First-principles data

Experimentally, SiSe2 (Ibam) has a volume of 28.25 Å³/atom (diffraction). Within PBEsol, SiSe2 [I-42d] is found to have a V/N of 25.4 Å^3/atom. Within PBE, WMoN2 [P-6m2] (+2% biaxial strain in the (0001) plane, other dimensions held) (remark: without LO-TO splitting) is found to have a highest Γ-point phonon frequency of 470 1/cm. Within PET-OMat-S (machine-learned potential), a free-standing 2D crystal of Hf2VSe6 (-0.5% biaxial strain in its plane) is found to have a ΔE vs. the undeformed cell of 0.437 meV/atom and an avg. in-plane σ2D (tension > 0) of -0.366 N/m. TeMoO6 [P2_1/m] was studied in rVV10, where its ρ equals 5.192 g/cm^3, its average nearest-neighbor distance equals 1.846 Å, its a-axis length equals 3.852 Å, its cell parameter along the b axis equals 3.810 Å, its lattice constant c equals 13.93 Å and its β (conventional cell) equals 91.01 °.